First-principles data

## antiperovskite Cr3GaN in Pm-3m
DFT (PBEsol) results
electronic DOS in a window of about ±0.2 eV centered on the Fermi energy: 1.001 states/eV per atom
G_Hill: 123.4 GPa
VRH-averaged elastic modulus E: 319.9 GPa
elastic constant C11: 514.4 GPa
elastic constant C12: 135.6 GPa
elastic constant C44: 91.97 GPa

## InGeSbTe₄ in I4̄m2, no. 119
PET-OMat-S (machine-learned potential) results
lowest Γ-point phonon frequency excluding acoustic modes (imaginary reported as negative): -79.95 cm⁻¹

## 1:2 ordered perovskite barium magnesium niobate, at 2.5 GPa
PET-OMat-S (machine-learned potential) results
average volume per atom: 14.0 Å3/atom
experiment: Ba3MgNb2O9 (P-3m1) at ambient pressure: volume = 13.64 Å³/atom (diffraction)

## SrPSe3 in P21/c, +1.5% biaxial strain in the (001) plane
DFT (PBE) results
longest Sr–neighbour distance in the first coordination sphere: 3.365 Å
strain along the (001) plane normal: -1.393 %

## V₄Zn₅ in I4/mmm, no. 139, -0.8% biaxial strain in the (001) plane
MACE-MPA-0 (machine-learned potential) results
average volume per atom: 13.9 Å3/atom
experiment: unstrained V4Zn5 (I4/mmm): volume = 14.22 Å³/atom (diffraction)

## NaBeAs in P6₃/mmc, no. 194, started as P63/mmc
HSE06@PBE results
calculated bandgap energy: 2.04 eV

## SiSn in F-43m
GFN1-xTB (tight binding) results
average volume per atom: 27.5 Å3/atom

## PbWO₅ in Pm, no. 6
DFT (r2SCAN) results
average volume per atom: 13.8 Å3/atom

## Cu4InGa3O8 in P-3m1, +1.5% biaxial strain in the (0001) plane
SevenNet-l3i5 (machine-learned potential) results
average volume per atom: 12.3 Å3/atom

## BST50 (BaSrTi₂O₆) in Pmm2, no. 25, +2.25% uniaxial strain along [100]
vdW-DF-cx results
average volume per atom: 12.5 Å3/atom

## CsCl-type lithium auride
LAK results
formation energy from the elements: -0.56 eV atom⁻¹

## LuCu₂InO₄ in P3̄m1, no. 164
PBE+U results
average volume per atom: 14.6 Å3/atom

## RbLiS in P63/mmc
DFT (PBE) results
calculated bandgap energy: 2.39 eV

## SiGeC₂ in P6̄m2, no. 187, -2.25% biaxial strain in the (10-10) plane
DFT (LDA) results
remark: without LO-TO splitting
highest Γ-point phonon frequency: 992 cm⁻¹

## SrC₂N₂Se₂ in C2/c, no. 15
DFT (PBEsol) results
remark: doubtful
harmonic average of the effective mass of holes over crystal directions: 1.633 mₑ

## Si₃Ge₃N₈ in Pm, no. 6
DFT (PBE) results
me*: 0.44 mₑ

## LiMnRhO₄ in Imma, no. 74, +1% uniaxial strain along [100]
DFT (r2SCAN) results
maximum atom-resolved spin moment: 2.909 μB

## vacancy-ordered double perovskite Rb2SnBr6 in Fm-3m
DFT (PBE) results
compression modulus: 9 GPa
experiment: bulk modulus = 13.3 GPa (Brillouin scattering / ultrasonics)

## Co2SiO4 in Fd-3m
rigid-ion Morse (force field) results
average volume per atom: 9.7 Å3/atom
experiment: Co2SiO4 (Pnma): volume = 10.54 Å³/atom (diffraction)

## 4H-germanium in P6₃/mmc, no. 194, +1.5% biaxial strain in the (0001) plane
Tersoff (force field) results
remark: without LO-TO splitting
highest Γ-point phonon frequency: 325 cm⁻¹
experiment: unstrained Ge (diamond, Fd-3m): highest zone-centre phonon = 300.6 cm⁻¹ (Raman)

## Mg₂SSe in P4̄m2, no. 115, +3.6% biaxial strain in the (001) plane, other dimensions held
HSE06@PBE results
calculated bandgap energy: 3.41 eV

## YCoAgB₂ in I4̄m2, no. 119
PET-OMat-S (machine-learned potential) results
lowest Γ-point phonon frequency excluding acoustic modes (imaginary reported as negative): 127.9 cm⁻¹

## Al₂PAs in P3m1, no. 156
DFT (LDA) results
average volume per atom: 21.2 Å3/atom

## TaWMo₂P₄ in Amm2, no. 38
AM05 results
calculated bandgap energy: 0.00 eV